Computed values

crystal, symmetry, method, remark, result, experiment
NaAlTe2, I-42d, DD-RSH-CAM with spin-orbit coupling, -, theoretical bandgap 3.53 eV, -
YbB2C2, Pbcn, HSE06 hybrid DFT, -, theoretical bandgap 0.21 eV, -
SbF3, C2/c, HSE06+D3, -, volume per atom 16.8 Å³ per atom, SbF3 (Ama2): volume = 16.76 Å³/atom (diffraction)
KBiO2, Cm, HSE06 hybrid DFT, -, theoretical E_g^dir 3.06 eV, -
ZrNCl, P4/nmm, r²SCAN+D4, -, ΔH_f -1.99 eV per atom, -
CsNa2As, Fm-3m, r2SCAN meta-GGA, -, net magnetization 0.00 μB/atom, -
ScNbBeSi, Amm2, r2SCAN meta-GGA, -, volume per atom 15.6 Å³ per atom, -
TaO2(OCN), Pc, rev-vdW-DF2, -, ΔH_f -1.71 eV per atom, -
Cs2LiLaI6, C2/m, r²SCAN+rVV10, -, volume per atom 43.8 Å³ per atom, -
scheelite-type PbThV2O8, I-4, HSE06 hybrid DFT, -, theoretical E_g^dir 3.75 eV, -
Ba2HoNbO6, Fm-3m, r2SCAN meta-GGA, 4f moments left out, net magnetization 0.00 μB/atom, -
SrTiSiO5, C2/c, G0W0@r²SCAN, -, smallest direct quasiparticle gap from G0W0 on top of r2SCAN 5.31 eV; direct QP gap minus fundamental QP gap (G_0W_0 from r2SCAN) 0.11 eV, -
LiAuS, Cmme, vdW-DF-cx, -, energy above the lowest-energy combination of other phases 23 meV/atom, -
MgMoO4, Cmcm, DFT-LDA, -, electronic part of the relative permittivity (ε_el) 3.50; min ω_opt(Γ) 111 1/cm; highest zone-centre phonon wavenumber with the longitudinal-optical (LO) correction 1007 1/cm, -
CsRbO, R3m, r²SCAN+rVV10, -, theoretical density 4.41 g/cc; energy above the lowest-energy combination of other phases 25 meV/atom; atomisation energy per atom 2.62 eV per atom, -
CdCN2, R-3m, HSE06 hybrid DFT, -, theoretical E_g^dir 3.67 eV, -
Cu3TaSe3S, R3m, DFT (PBE), -, lightest principal electron mass 1.15 mₑ; heaviest principal electron mass 1.32 mₑ; electron density-of-states effective mass 3.13 mₑ; CB to CB+1 separation ΔE at the CBM k-point 0.60 eV; minimum energy separation to the next conduction band for states near the CBM 0.36 eV; m_h* along the lightest direction 0.90 mₑ, -
BaLaIn2, Pmma, r2SCAN meta-GGA, -, net magnetization 0.00 μB/atom, -
Na2GeSeCl2, Pmn21, evGW0, -, theoretical bandgap 1.35 eV, -
CaZn2Si2, I4/mmm, "PBEsol, fully quasi-harmonic", -, average linear CTE at 300 K from full quasi-harmonic PBEsol calculations 17.4 ×10⁻⁶ K⁻¹, -
LiNbO3-type MgSnO3, -, r²SCAN+rVV10, -, net magnetization 0.00 μB/atom, -
Rb2Nb4O5F2, I4/mmm, anisotropic Eliashberg theory in r²SCAN, -, r2SCAN superconducting critical temperature from the anisotropic Eliashberg equations 0.0 K, -
Ca3GeN, Pm-3m, r2SCAN meta-GGA, the magnetic order is undecided, largest atomic magnetic moment 0.30 Bohr magnetons; magnetization 0.06 T; spin polarization ratio at the Fermi energy (absolute value) 44 %; energy by which FM order is favored over the best competing order 2 meV per magnetic atom, -
CaSn2F6, P-1, r²SCAN+rVV10, -, net magnetization 0.00 μB/atom, -
Heusler Fe2VGa, -, r2SCAN meta-GGA, -, largest atomic magnetic moment 2.19 Bohr magnetons; magnetization 0.00 T; spin polarization ratio at the Fermi energy (absolute value) 0.0 %; energy by which FM order is favored over the best competing order -70 meV per magnetic atom, -
CuZnTeI, I212121, HSE06 hybrid DFT, -, theoretical bandgap 2.14 eV, -
K3NpO4(OH)2, Pccn, r2SCAN meta-GGA, -, theoretical density 4.18 g/cc; energy above the lowest-energy combination of other phases -9 meV/atom; atomisation energy per atom 4.50 eV per atom, -
ordered W0.5Mo0.5S2, P-6m2, r²SCAN with spin-orbit coupling, -, r2SCAN+SOC band gap 1.21 eV, "W0.5Mo0.5S2 (alloy, P63/mmc): band gap = 1.4 eV (photoluminescence at ambient conditions)"
Rb3MoO3F3, R3, HSE06 hybrid DFT, -, theoretical E_g^dir 5.57 eV, -
CsNa2PS4, I-42m, r²SCAN+rVV10, -, net magnetization 0.00 μB/atom, -
LiLuTl2, Fm-3m, r2SCAN meta-GGA, -, net magnetization 0.00 μB/atom, -
RbLiTe, P4/nmm, r2SCAN meta-GGA, -, volume per atom 32.6 Å³ per atom, -